Crystal	Symmetry	System	Theory	Result	experiment
Rb2KAlF6	Fm-3m, #225	-	r²SCAN	formation energy -3.4 eV per atom	-
Na5UO5	C2/m	-	r²SCAN	bulk modulus 62 GPa	-
aragonite-type BaCO3	-	temperature: 300	HSE	lattice thermal conductivity in its best direction at 300 K by the Boltzmann equation in HSE06 2.10 W/(m K); mean lattice thermal conductivity with one isotope of each element at 300 K by the Boltzmann equation in HSE06 2.06 W/(m K); share of the heat-carrying phonons' scattering that is by four-phonon collisions at 300 K by the Boltzmann equation in HSE06 16.5 %; free path beyond which half of the heat is carried at 300 K by the Boltzmann equation in HSE06 11.6 nm; lattice thermal conductivity along a at 300 K by the Boltzmann equation in HSE06 1.97 W/(m K); lattice thermal conductivity along b at 300 K by the Boltzmann equation in HSE06 2.09 W/(m K)	thermal conductivity = 2.3 W/(m K) (polycrystal, 99% dense, 308 K, steady state)
CuZn2AlS4	I-42m, #121	temperature: 300, carriers: electrons, doping: 19	r²SCAN	mobility of electrons at 300 K by AMSET along the second-best axis 301 cm²/(V s); share of polar phonons in the pure crystal's scattering of electrons at 300 K 92 %; rate at which polar phonons scatter electrons in the pure crystal at 300 K 23.1 per ps; mobility with 10¹⁹ electrons per cm³ at 300 K by AMSET 196 cm²/(V s); conductivity with 10¹⁹ electrons per cm³ at 300 K by AMSET 315 S/cm; peak power factor with electrons at 300 K by AMSET along the best axis 5.7 μW/(cm K²)	-
PdAuTe4	P-3m1, #164	start: r²SCAN	G0W0 from r2SCAN	lifetime of electrons at 2 eV by G0W0 3.8 fs; inelastic mean free path of electrons at 2 eV by G0W0 2.2 nm; lifetime of holes at 2 eV by G0W0 7.5 fs; inelastic mean free path of holes at 2 eV by G0W0 5.0 nm; inelastic mean free path of electrons at 5 eV by G0W0 2.0 nm	-
L12 Pd3Au	Pm-3m	-	r²SCAN	formation energy -0.1 eV per atom	-
Cu2InS3	Cc	temperature: 300	Boltzmann equation in r2SCAN+rVV10	mean width of the phonons, as a share of their frequency, at 300 K by the Boltzmann equation in r2SCAN 1.08 %; share of the lattice thermal conductivity that is tunnelling between modes at 300 K by the Boltzmann equation in r2SCAN 1.07 %	-
δ3-MoN	-	-	r2SCAN, from the optical spectrum	plasma energy of the free electrons 3.41 eV	-
AsS2	C2, #5	-	r²SCAN	volume 25 Å³ per atom	-
Y6TaO12	R-3, #148	-	r2SCAN+rVV10	largest atomic moment 0.16 μB; magnetisation 0.05 T; lead of parallel spins over the best other order 15 meV per magnetic atom	-
AcN	Fm-3m, #225	(100) face	r²SCAN	surface energy 0.5 J/m²	-
CdZn4Se4S	I-4, #82	-	r²SCAN	formation energy -0.8 eV per atom	-
cherepanovite (RhAs)	-	-	r²SCAN	formation energy -0.5 eV per atom	-
Sr2Pt3ZnSi4	P-4m2, #115	-	r2SCAN+rVV10	density 8.55 g/cm³; energy above competing phases 2 meV/atom; cohesive energy 5.16 eV/atom; states at Fermi level 0.36 per eV per atom	-
pseudowollastonite-type SrSiO3	-	-	HSE	lattice thermal conductivity in HSE06 at 300 K in the best direction 2.88 W/(m K)	-
Cd2Sn2SbAs3	C2, #5	(001) face	r2SCAN+rVV10	surface energy 0.7 J/m²	-